According to r2SCAN, rhombohedral AlNb2C [R-3m] (biaxial ε_∥ = +1.5%, (0001) plane) (remark: without LO-TO splitting) has a highest phonon wavenumber at q = 0 (without LO–TO splitting) of 627 cm^-1.
According to HSE06, orthorhombic TiCd2Se2S2 [Fmm2] (at the lattice parameters of Cd2SnSe2S2) has a computed energy band gap of 2.08 eV.
According to PBEsol, Ga3Al2As4Sb [Cm] (remark: without LO-TO splitting) has a highest phonon wavenumber at q = 0 (without LO–TO splitting) of 357 cm^-1.
According to r2SCAN, orthorhombic Sn2Ge3C [Imm2] has an average volume per atom of 22.2 A^3/atom.
At the SevenNet-l3i5 (machine-learned potential) level, monoclinic Al4N2PSb [Cm] shows a formation enthalpy of -0.48 eV/atom.
According to PET-MAD-S 1.6+D3(BJ) (machine-learned potential), monoclinic Sn2HfS5Se [Cm] (ε_[001] = -1.5%, uniaxial) has a lowest zone-centre optic mode frequency (negative when imaginary) of 41.62 cm^-1.
At the rVV10 level, rhombohedral AgCaSeI [R-3m] shows a C13 of 16.73 GPa, a C33 of 38.60 GPa, a C44 of 9.39 GPa and a Poisson's ratio (Voigt–Reuss–Hill average) of 0.310.
At the LDA level, trigonal WSnSrO6 [P312] (remark: doubtful) shows a harmonic mean of the directional hole effective masses of 6.247 m_e.
According to rMS-RPBEl, trigonal ordered Mg0.25Cd0.75Se0.25Te0.75 [P3m1] (ε_[11-20] = +0.75%, uniaxial) has an average volume per atom of 34.1 A^3/atom.
At the HISS+SOC level, L12 Pt3Ti (at 12 gigapascals) (remark: without LO-TO splitting) shows a highest phonon wavenumber at q = 0 (without LO–TO splitting) of 201 cm^-1.
At the HSE06 level, Mg2Cd3S3Te2 [R3m] (-0.8% uniaxial strain along [11-20]) shows a computed smallest direct gap of 0.995 eV, an E(ε) − E(0) of 0.278 meV atom⁻¹ and a uniaxial normal stress (compression negative) of -0.395 GPa.
According to r2SCAN, Mo8CuAg [P-1] has an average nearest-neighbor distance around Cu (CN = 14) of 2.901 angstrom.
According to r2SCAN, CaYGe2 [Amm2] has a ρ(300 K) of 50.2 μΩ cm.
According to HSE06, MgRuAgSi [F-43m] has a computed energy band gap of 0.00 eV.
According to OFR2, tetragonal AgScY [I4mm] has an average volume per atom of 23.8 A^3/atom.
At the PET-OMAD-S (machine-learned potential) level, cubic InAgMg [F-43m] shows a formation enthalpy of -0.11 eV/atom.
At the HSE06 level, RbSbO2 [C2/c] shows a computed smallest direct gap of 3.229 eV.
According to PET-OMAD-S (machine-learned potential), monoclinic ordered Ge0.5Si0.5O2 [P2/c] has a bulk elastic modulus of 267 GPa.
At the PBEsol level, AlB2P2As [I-4m2] shows a formation enthalpy of -0.17 eV/atom.
According to HSE06, hexagonal Ag2Nb [P6/mmm] (at 12 gigapascals) has a lowest zone-centre optic mode frequency (negative when imaginary) of 60.30 cm^-1.
According to r2SCAN, monoclinic molybdenum diphosphide (MoP2) [C2/m] (at 9 gigapascals) has an average DOS within approximately ±0.2 eV of the Fermi level of 0.190 states/eV per atom.
At the PET-OMAD-S (machine-learned potential) level, NiAs-type magnesium selenide shows a bulk elastic modulus of 62 GPa. In experiments on MgSe (Fm-3m), the bulk modulus is 62.8 GPa (powder, energy-dispersive X-ray diffraction under pressure).
According to OFR2, orthorhombic AgBTeSe [I212121] has an electron band mass of 0.20 m_e.
According to PET-OMat-S (machine-learned potential), hexagonal TlY2RbSe4 [P-6m2] has a C44 of 19.54 GPa, a Poisson's ratio (Voigt–Reuss–Hill average) of 0.258, a polycrystalline longitudinal elastic wave velocity v_l of 3.468 km s⁻¹, a S-wave velocity of the polycrystalline material of 1.981 km s⁻¹ and a θ_D^el of 210.2 K.